Simulation summary

According to r²SCAN, neutral interstitial nitrogen in orthorhombic Ga4CuAu3Sr2 in No. 21 (pure-element reservoirs, 30-atom supercell) has an energy of formation of 0.53 eV.
At the MACE-MPA-0 (machine-learned potential) level, P substituting for O in alpha-PbO2 in Pbcn (1 in 16) shows a substitutional energy of 1.33 eV.
Experiment gives Al0.6Ga0.4N (alloy, wurtzite, P63mc) a band gap of 4.72 eV (film, 295 K, optical transmission). According to HSE06, a neutral Ga vacancy (site 1 of 2) in Ga2Al3N5 in R3m (40-atom cell) (remark: doubtful) has a calculated largest E_g near the Fermi energy of 1.004 eV.
According to HSEsol, the tetragonal Ta8Ti (100) surface in No. 139 (4.9 Å thin film) has an E_vac − E_F of 3.79 eV.